potassium gold selenide (KAuSe₂) [P4/mbm], -3% biaxial strain in the (100) plane / LDA / energy difference ΔE with respect to the unstrained lattice: 10.71 meV atom⁻¹ / average in-plane normal stress (+ tensile, − compressive): -2.267 GPa
ScBiS2 [C2/c], -1.6% uniaxial strain along [010] / PBEsol (remark: doubtful) / energy difference ΔE with respect to the unstrained lattice: 1.256 meV atom⁻¹
AsAu₂Ca₂P [P3m1], +3.6% shear strain between [0001] and [11-20] / r2SCAN (remark: doubtful; without LO-TO splitting) / highest-frequency Γ mode without LO–TO splitting: 224 cm⁻¹
Cd₅HgSe₃Te₃ [P3m1] / PBEsol / bulk modulus B0: 45 GPa
BaLaPd2P2 [P-3m1], at 6 GPa / r²SCAN+SOC / cell volume per atom: 21.4 Å3/atom
Fr4Au4Se3S [Imm2], at 3 GPa / r²SCAN+SOC / theoretical Eg: 1.84 eV
ScZrRuCo [P4mm], +2.4% biaxial strain in the (100) plane, other dimensions held / PET-OMat-S (machine-learned potential) / energy difference ΔE with respect to the unstrained lattice: 18.63 meV atom⁻¹ / average in-plane normal stress (+ tensile, − compressive): 7.154 GPa
BaRh2Sn2 [I4/mmm] / r²SCAN+rVV10 / DOS within ~0.2 eV of EF: 0.396 states/eV per atom
NbMo2Rh [Ama2] / PBEsol (remark: without LO-TO splitting) / highest-frequency Γ mode without LO–TO splitting: 298 cm⁻¹
AgZnSO4F [C2/c], on the lattice of NaZnSO4F / r2SCAN / theoretical direct band gap: 3.251 eV
FeOPdTe [P4/nmm], at 1.5 GPa / r2SCAN (remark: doubtful: it relaxed to a cell whose proportions differ from the given one's by over 8%) / DOS within ~0.2 eV of EF: 0.441 states/eV per atom / spin polarisation near the Fermi level: -28.69 % / largest atomic spin magnetic moment: 3.806 Bohr magnetons
calcium gold antimonide (CaAuSb) [P6₃mc] / GAM / E_form: -0.46 eV atom⁻¹
cinnabar (mercury sulfide) [P3₂21], +2% biaxial strain in the (0001) plane / r²SCAN+D3(BJ) / cell volume per atom: 24.8 Å3/atom [measured: unstrained HgS (P3221): volume = 23.55 Å³/atom (diffraction)]
ScCdGa [P-6m2] / PBEsol / cell volume per atom: 19.0 Å3/atom
tin lead germanide (SnPbGe₁₀) [Cm] / r2SCAN / mean separation ⟨d⟩ between tin and its 4 closest neighbors: 2.603 Å / mean separation ⟨d⟩ between lead and its 4 closest neighbors: 2.655 Å
Cd₂Mg₂STe₃ [Pmm2] / rVV10+SOC / transverse elastic wave velocity in the polycrystal: 1.714 km s⁻¹ / Debye temperature from elastic constants: 180.2 K